compound  symmetry  case  theory  remark  cell volume per atom [Å^3/atom]  experiment
C7H10O5  P2_1, No. 4  -  PET-MAD-S 1.6+D3(BJ) (machine-learned potential)  -  8.8  volume = 8.64 Å³/atom (293 K, diffraction)
Sc6Ru3Rh2  Immm, No. 71  -  hybrid DFT (HSE06)  -  17.6  -
PbTaO3  Pm-3m, No. 221  -  DFT (r2SCAN)  -  13.4  -
Fe8Al3  R-3m  no spin  DFT-PBEsol  -  10.9  -
Ru4Al  I4/m, No. 87  -  DFT-PBEsol  -  13.5  -
CoCd  P6/mmm, No. 191  ↑↑ spin arrangement  BLYP  -  19.0  -
PuIn  P4/mmm, No. 123  -  SevenNet-0 (machine-learned potential)  -  25.6  -
Sn5Si8C  R3m, No. 160  -  DFT-PBEsol  -  23.3  -
CaIr5  P6/mmm, No. 191  -  DFT-PBEsol  -  17.1  -
CsRbNiCl5  Imm2, No. 44  -  PET-OMat-S (machine-learned potential)  -  32.9  -
titanium(IV) sulfide  C2/m, No. 12  -  hybrid DFT (HSE06)  -  21.8  TiS2 (P-3m1): volume = 19.14 Å³/atom (diffraction)
Cu2Sn3Pb  Pn-3m, No. 224  -  DFT-PBEsol  -  22.4  -
Nb2Pt2Se5Te3  P3m1  -  r2SCAN+rVV10  -  24.0  -
niobium metal  Cccm, No. 66  -  GFN1-xTB (tight binding)  doubtful: it relaxed to a cell whose proportions differ from the given one's by over 8%  19.8  Nb (Im-3m): volume = 18.07 Å³/atom (diffraction)
SrSnS2  Amm2, No. 38  -  DFT (r2SCAN)  -  25.0  -
MnFe  P-6m2, No. 187  P-6m2 chemical order, 64% hetero-pairs  MACE-MPA-0 (machine-learned potential)  -  11.1  -
full-Heusler TiFe2Ge  -  -  M06-SX  -  11.7  -
ZrTi3Co2Ge2  Pm, No. 6  -  PET-OMat-S (machine-learned potential)  -  15.7  -
CSi3  P-4m2, No. 115  -  SCAN+rVV10  -  14.6  -
PbGe2Si5  Pmm2, No. 25  pressurized to 4 GPa  r2SCAN+rVV10  -  21.8  -
C18H12N4  P-1, No. 2  (001) in-plane biaxial strain of +1.5%  PET-OMat-S+D3(BJ) (machine-learned potential)  -  10.7  unstrained C18H12N4 (P-1): volume = 11.19 Å³/atom (295 K, diffraction)
SrSe2  Pnma, No. 62  -  MACE-MPA-0 (machine-learned potential)  doubtful  30.1  -
Sr2Ni3  P-3m1, No. 164  -  hybrid DFT (HSE06)  -  25.1  -
Y2Co6Al3B  P-6m2, No. 187  -  DFT (r2SCAN)  doubtful  13.8  -
Tl2MnSiSe4  I-42m, No. 121  -  r2SCAN+rVV10  -  25.9  -
WMo2Se4Te2  P3m1, No. 156  uniaxial [11-20] strain of +1.2%  HSE06+D3  -  22.4  -
Be2SbN3  Cmc2_1, No. 36  -  DFT-PBEsol  -  9.6  -
WGaP  C2, No. 5  (001) in-plane biaxial strain of +4.5%  MACE-MPA-0 (machine-learned potential)  -  15.1  -
VCrN  P-31m  -  r2SCAN+rVV10  -  9.8  -
Zr2CoGe2  C2/m, No. 12  pressurized to 10 GPa  DFT-PBEsol  -  15.5  -
La3Ru2NiSn3  P-62m  -  SG4  -  21.7  -
NaBa4Ta3O12  Im-3m  -  DFT-PBEsol  -  14.0  -